DFT results

Q: What does WC give for the orthorhombic CoFe(100) surface (space group Cmmm, no. 65) (4.2 Å slab)?
A: The density of states within about 0.2 eV of the Fermi energy is 1.321 states/eV per atom, the spin polarization around the Fermi energy is -76.42 % and the maximum local spin moment is 2.827 Bohr magnetons.

Q: What does PBE give for the hexagonal VWN2(11-20) surface (space group P-6m2, no. 187) (4.2 Å slab)?
A: The density of states within about 0.2 eV of the Fermi energy is 0.987 states/eV per atom.

When Ni3Fe (Pm-3m) is measured, the ordered moment is 2.97 μB (for Fe, neutron diffraction).
Q: What does PBEsol give for tetragonal Ni3Fe (space group I4/mmm, no. 139)?
A: The density of states within about 0.2 eV of the Fermi energy is 1.021 states/eV per atom, the average Fermi velocity is 2.395 10⁵ m/s, the spin polarization around the Fermi energy is -68.37 % and the maximum local spin moment is 2.777 Bohr magnetons.

Task: estimate the PBEsol result for the (100) surface of HfZrCu (space group I4mm) (4.7 Å film).
Answer: density of states within about 0.2 eV of the Fermi energy 1.382 states/eV per atom

Task: estimate the PBE result for the monoclinic ordered Zr0.5Ti0.5NbN2(010) surface (space group C2/m, no. 12) (4.7 Å slab).
Answer: density of states within about 0.2 eV of the Fermi energy 0.665 states/eV per atom

Q: What does WC give for a (010) film of NiCu5 (about 11 Å thick, with Ag for the outermost Cu)?
A: The density of states within about 0.2 eV of the Fermi energy is 0.387 states/eV per atom.

Q: What does r²SCAN give for the monoclinic Ta2TiVC4(010) surface (space group C2/m, no. 12) (6.1 Å slab)?
A: The density of states within about 0.2 eV of the Fermi energy is 0.419 states/eV per atom.

Q: What does PBE give for the tetragonal LaPd2Ge2(100) surface (space group I4/mmm, no. 139) (4.3 Å slab)?
A: The density of states within about 0.2 eV of the Fermi energy is 0.816 states/eV per atom.